DFT results

Compound, Symmetry, Case, Functional, Remark, Result, experiment
Mg2LaPd2 (100), I4/mmm, 10.3 Å thick, r2SCAN+SOC, -, work function 3.47 eV, -
CoB, Pnma, -, PBEsol, -, lattice constant a 5.078 Å; lattice constant b 3.049 Å; lattice constant c 3.884 Å; density 7.702 g/cm³; mean distance to the nearest neighbour 1.953 Å; mean distance from Co to its 7 nearest neighbours 2.090 Å, "a = 5.25, b = 3.042, c = 3.956 Å (powder X-ray diffraction, on the paper's own axes), density = 7.32 g/cm³ (orthorhombic)"
Hf3ZrIn4N8, I4mm, -, BEEF-vdW, -, density of states within about 0.4 eV of the Fermi level 0.186 states/eV per atom, -
Si5C7, Pm, "Al substituting for Si (site 5 of 5), 1 in 20", r2SCAN+D3(BJ), doubtful, substitution energy 1.23 eV, -
Hf5Se4 (110), I4/m, 7.3 Å thick, r²SCAN, -, work function 3.38 eV, -
Co4Ni2Pt3Cu, Cm, -, PET-OMat-S (machine-learned potential), -, transverse speed of sound in a polycrystal 2.425 km/s; elastic Debye temperature 348.0 K, -
Ta2V3Ni, R-3m, "substitutional niobium on the tantalum site (Nb_Ta), 1 out of 8", HISS, -, density of states within about 0.4 eV of the Fermi level 0.776 states/eV per atom, -
Pt12Co2Ni, I4/m, -, EAM (force field), -, elastic constant C44 99.60 GPa; highest zone-centre vibration of the computed cell 203.7 cm⁻¹; energy of mixing from Pt4Ni and Pt4Co in the I4/m structure -0.015 meV/atom; Poisson's ratio (Hill average) 0.377; longitudinal speed of sound in a polycrystal 4.427 km/s; transverse speed of sound in a polycrystal 1.968 km/s, -
Ag2GeSeTe2, Cm, "substitutional bromine on the tellurium site (Br_Te), 1 out of 12", r²SCAN, -, lattice constant a 7.495 Å; lattice constant b 13.02 Å; lattice constant c 7.185 Å; mean distance from the doped site to its 4 nearest neighbours 2.846 Å; change in volume per atom -0.718 %, -
Hf2Zr2VSe10, C2/m, "free-standing 2D crystal, layer number N = 1", r²SCAN, doubtful: it includes the strain energy of another functional's geometry, formation energy -1.37 eV/atom, -
Pd3Ag13, Amm2, "Au substituting for Ag (site 4 of 7), 1 in 26", BEEF-vdW, doubtful: it includes the strain energy of another functional's geometry, substitution energy -0.15 eV, -
ZrRhZnIn, F-43m, "neutral zinc vacancy defect (Vac_Zn), 32-atom host supercell, chemical potentials taken from the elemental phases", PBEsol, -, formation energy 0.44 eV, -
Mg8Pt2Ni (110), C2/m, 4.3 Å thick, MACE-MPA-0 (machine-learned potential), -, surface energy 0.88 J/m2, -
La2Sb, P4/nmm, "(101) surface, 8.2 Å film", r²SCAN, -, density of states within about 0.2 eV of the Fermi level 1.148 states/eV per atom, -
Bi2S2Se, Immm, -, PBEsol, -, shear modulus (Hill average) 12.93 GPa; Young's modulus (Hill average) 34.96 GPa; Poisson's ratio (Hill average) 0.352; longitudinal speed of sound in a polycrystal 2.989 km/s; transverse speed of sound in a polycrystal 1.428 km/s, -
SrCuIn3, I4mm, "substitutional zinc on the copper site (Zn_Cu), 1 out of 5", PBEsol, -, lattice constant a 4.520 Å; lattice constant c 11.92 Å; mean distance from the doped site to its 5 nearest neighbours 2.723 Å; change in volume per atom 0.720 %, -